{"compound": "InGaN2", "space_group": "Cm, #8", "system": "under uniaxial strain of +1.6% in the [100] direction, other dimensions fixed", "method": "GLLB-SC", "electron band mass [mₑ]": 0.08}
{"compound": "SiO2", "space_group": "C2/c", "system": "-1.5% uniaxial strain along [010]", "method": "PBEsol", "remark": "without LO-TO splitting", "ω_max(Γ) [cm⁻¹]": 1236, "experiment": "unstrained SiO2 (P42/mnm): highest zone-centre phonon 966.2 cm⁻¹ (Raman)"}
{"compound": "Ti2N2O", "space_group": "Cmc21, #36", "method": "LDA", "remark": "doubtful", "orientationally averaged effective hole mass (harmonic average) [mₑ]": 1.757}
{"compound": "MoRh", "space_group": "R-3m", "method": "PBEsol", "mean atomic volume [Å³/atom]": 14.4}
{"compound": "Cu2NF", "space_group": "P-4m2, #115", "method": "PET-MAD-S 1.6 (machine-learned potential)", "enthalpy of formation [eV per atom]": -0.23}
{"compound": "Ga3Al2SbAs4", "space_group": "R3m, #160", "method": "PBE", "computed energy gap [eV]": 0.00}
{"compound": "Ni6Si2Ge", "space_group": "P-6, #174", "system": "under 10 GPa pressure", "method": "r²SCAN", "computed energy gap [eV]": 0.00}
{"compound": "Ga4PAs3", "space_group": "Amm2, #38", "method": "GW (G0W0 from PBEsol)", "computed minimum direct energy gap [eV]": 1.152, "experiment": "Ga4PAs3 (alloy, F-43m): band gap 1.72 eV (film, photoluminescence)"}
{"compound": "ZrHfO4", "space_group": "I-4m2, #119", "method": "r²SCAN+rVV10", "bulk modulus [GPa]": 197}
{"compound": "GaS", "system": "isolated sheet, in-plane strain: +2.4%, biaxial", "method": "PBE", "average nearest-neighbour interatomic distance [Å]": 2.397, "thickness between the outermost atoms [Å]": 4.587, "d_min(S–first shell) [Å]": 2.397, "distance from S to its farthest first-shell neighbor [Å]": 2.397}
{"compound": "Nd2CuO4", "space_group": "I4/mmm, #139", "method": "LDA", "a [Å]": 3.855, "unit cell dimension c [Å]": 11.60, "ρ [g/cm³]": 8.014, "average nearest-neighbour interatomic distance [Å]": 2.128, "d_min(Cu–first shell) [Å]": 1.928, "distance from Cu to its farthest first-shell neighbor [Å]": 1.928, "experiment": "a = 3.945, c = 12.171 Å (Nd2CuO4 type, X-ray diffraction), density 7.3 g/cm³ (tetragonal)"}
{"compound": "Te2Se7", "space_group": "P1, #1", "method": "PBEsol", "a [Å]": 6.670, "length of lattice vector b [Å]": 6.699, "unit cell dimension c [Å]": 6.749, "ρ [g/cm³]": 5.818, "average nearest-neighbour interatomic distance [Å]": 2.511, "d_min(Se–first shell) [Å]": 2.465}
{"compound": "L12 Ni3Mn", "space_group": "Pm-3m", "method": "PBE", "ρ [g/cm³]": 8.461, "average nearest-neighbour interatomic distance [Å]": 2.521, "a [Å]": 3.566, "Mn-site bond length averaged over the 12 nearest neighbours [Å]": 2.521, "experiment": "a = 3.59 Å (L1_2)"}
{"compound": "Na6CSe", "space_group": "P-6m2, #187", "method": "PBEsol", "enthalpy of formation [eV per atom]": 0.15}
{"compound": "Ta3VO8", "space_group": "P2/m, #10", "system": "under biaxial strain of +2% in the (001) plane", "method": "CHGNet 0.3.0 (machine-learned potential)", "mean atomic volume [Å³/atom]": 12.2}
{"compound": "CdMnSSe", "space_group": "Cm, #8", "method": "r²SCAN", "remark": "doubtful: it includes the strain energy of another functional's geometry", "enthalpy of formation [eV per atom]": -0.88}